Simulation summary

Within PBEsol+D3, GaAl2P3 [P3m1] (-1.6% biaxial strain in the (0001) plane) is found to have a mean electron mass of 0.32 electron masses.
trigonal TaVS2Se2 [P3m1] (under an applied pressure of 1.5 GPa) was studied in vdW-DF-C09, where its calculated band gap equals 0.00 eV.
Within PBEsol, a sheet of Ge2WCrTe6 (+2.4% biaxial strain in its plane) is found to have a largest spin moment on one atom of 2.858 μB and a mean in-plane stress, positive in tension of 1.091 N/m.
Within PBE+D3(BJ), TiPtSe4 [P2/m] is found to have a volume of 20.7 Å³ per atom.
Within PET-OMat-S (machine-learned potential), tetragonal PdCu2AuSn2 [I4mm] is found to have a volume of 18.0 Å³ per atom.
B2 CoGa [Pm-3m] (ε_biax = +3% in the (110) plane) was studied in r2SCAN, where its volume equals 11.9 Å³ per atom. As measured, unstrained CoGa (Pm-3m) has a volume of 11.98 Å³/atom (diffraction).
Within vdW-DF-C09, W2Sn2Se7Te [P3m1] (remark: doubtful: it includes the strain energy of another functional's geometry) is found to have an energy of formation of -0.16 eV per atom.
monoclinic GaAl2As2P [Cm] (+3.6% strain applied along the [100] axis) was studied in PET-OMAD-S (machine-learned potential), where its volume equals 22.4 Å³ per atom.
trigonal MgZnO2 [P3m1] (under an applied pressure of 15 GPa) was studied in HSE06+D3(BJ)-ATM, where its calculated band gap equals 3.76 eV. Experiment gives MgZnO2 (alloy, P63mc) a band gap of 4.5 eV (film).
Pd3Nb2S8 [Pbam] was studied in r2SCAN, where its energy of formation equals -0.85 eV per atom.
cubic Pb2ZrHfO6 [Fm-3m] was studied in PBE (remark: doubtful), where its hole mass (harmonic mean over directions) equals 1.660 m_e.
hexagonal WS2 [P63/mmc] (ε_biax = +2.4% in the (0001) plane) was studied in LDA (remark: without LO-TO splitting), where its top optical phonon equals 433 cm⁻¹. When WS2 (P63/mmc) is measured, the highest zone-centre phonon is 438 cm⁻¹ (at 300 K, by infrared reflectance, on a pressed pellet).
rhombohedral MnCoC2O6 [R-3] was studied in optB88-vdW+U, where its net moment equals 0.20 μB per atom.
Ru2CoNiSi8 [Cm] (-3% uniaxial strain along [001], other dimensions held) was studied in PET-OMat-S (machine-learned potential), where its energy relative to the unstrained cell equals 10.16 meV/atom and its uniaxial stress, positive in tension equals -8.050 GPa.
Within PET-MAD-S 1.6 (machine-learned potential), rhombohedral PbMgSeTe [R3m] is found to have an energy of formation of -0.87 eV per atom.
monoclinic NbMo3N4 [P2/m] (-0.5% strain applied along the [001] axis) was studied in r2SCAN, where its volume equals 10.2 Å³ per atom.
Within LDA, rock-salt LiCl [Fm-3m] (+2% biaxial strain in the (111) plane) (remark: without LO-TO splitting) is found to have a top optical phonon of 210 cm⁻¹. In the lab, LiCl (Fm-3m) shows a highest zone-centre phonon of 201 cm⁻¹ (film, far-infrared transmission).
Within PBEsol, tetragonal Y2Se2Te [I-4m2] is found to have a volume of 32.9 Å³ per atom.
Within PW91, chalcopyrite CuGaTe2 (+1.6% biaxial (001) strain at constant perpendicular cell length) is found to have an energy relative to the unstrained cell of 5.215 meV/atom and a mean in-plane stress, positive in tension of 1.686 GPa.
orthorhombic SnNbGe2 [Pmm2] was studied in PBE, where its density of states within about 0.2 eV of the Fermi level equals 0.395 states/eV per atom and its mean Fermi velocity equals 3.530 10⁵ m/s.
Within B3LYP, GaBNP [P-6m2] is found to have a calculated band gap of 1.14 eV.
cubic CsPbF3 [Pm-3m] (+0.5% uniaxial strain along [111]) was studied in PBE+D3(BJ), where its volume equals 23.4 Å³ per atom. Experiment gives unstrained CsPbF3 (Pm-3m) a volume of 21.77 Å³/atom (diffraction).
Within PBE+D3(BJ), trigonal TaMoS2Se2 [P3m1] (-2.25% biaxial (0001) strain at constant perpendicular cell length) is found to have a mean distance to the nearest neighbour of 2.460 Å, a shortest distance from Ta to its first shell of neighbours of 2.433 Å and a longest distance from Ta to its first shell of neighbours of 2.569 Å.
Within PBEsol+D3(BJ), monoclinic In2SeS [Cm] is found to have a calculated smallest direct gap of 0.522 eV.